DFT results

Formula; Space group; Theory; Result; observed
LiAlSe2; I-42d; GGA-PBEsol; electron effective mass 0.40 electron masses; -
CdZn2BiSb; P-3m1; r²SCAN; volume 25.1 Å³ per atom; -
Ru3ZnSi2; P4/mmm; r²SCAN; density of states within about 0.2 eV of the Fermi level 0.601 states/eV per atom; -
AuSn; Immm; GGA-PBEsol; formation energy -0.15 eV per atom; AuSn (P63/mmc): formation enthalpy -30.51 kJ/mol (273 K, liquid-metal solution calorimetry)